DFT results

Ta3O8 [#51], +1.5% uniaxial strain along [010], other dimensions held; SevenNet-l3i5 (machine-learned potential); E_strained − E_unstrained 5.033 meV per atom; uniaxial stress σ (positive in tension) 7.623 GPa
ReW3S4Se4 [#44]; GFN1-xTB (tight binding) (remark: doubtful: it relaxed to a cell whose proportions differ from the given one's by over 8%); average DOS within approximately ±0.4 eV of the Fermi level 0.220 states/eV per atom
RhPd [#141], +3% uniaxial strain along [001], other dimensions held; LAK; calculated VBM–CBM gap 0.00 eV
NiAl [R-3m]; r2SCAN meta-GGA; volume 12.2 Å3/atom; vs experiment: NiAl (Pm-3m): volume 11.96 Å³/atom (diffraction)
CsBiSSe [#160], +1.6% biaxial strain in the (0001) plane; DD-r2SCANH; calculated VBM–CBM gap 1.86 eV
Sb4MnSe8 [R-3m], on the lattice of Ti4MnSe8; vdW-DF-cx; magnetic moment 0.26 μB per atom
L12 TiIr3 [#221]; WC; volume 14.2 Å3/atom; vs experiment: volume 14.21 Å³/atom (diffraction)
CsCoC4O4 [#82]; DFT (PBEsol); volume 18.8 Å3/atom